First-principles data

* (BrOF2)(AsF6) (Pna2_1): r2SCAN+rVV10 volume per atom 14 A^3/atom
* Na3LaO3 (Pm-3m): r²SCAN volume per atom 16 A^3/atom
* Bi(SO4)F (C2/m): r²SCAN volume per atom 15 A^3/atom
* Zn4O3S (Pmn21): r²SCAN volume per atom 13 A^3/atom
* La5Cu6 (Cmmm): r²SCAN volume per atom 24 A^3/atom
* TlAgHgSe3 (Cm): r2SCAN+rVV10 volume per atom 29 A^3/atom
* TaNiTe2 (Pmna): r2SCAN+rVV10 volume per atom 23 A^3/atom
* Ba2Zr7O16 (R-3): r²SCAN volume per atom 13 A^3/atom
* InAl2P3 (Imm2): r²SCAN volume per atom 22 A^3/atom
* Tl2GeAs2S6 (P-3): r2SCAN+rVV10 volume per atom 24 A^3/atom
* alpha-bismuth orthotantalate: r²SCAN volume per atom 14 A^3/atom; vs experiment: volume 13.72 Å³/atom (diffraction)
* wurtzite gallium mononitride (P6_3mc): r2SCAN+rVV10 volume per atom 11 A^3/atom; vs experiment: volume 11.52 Å³/atom (diffraction)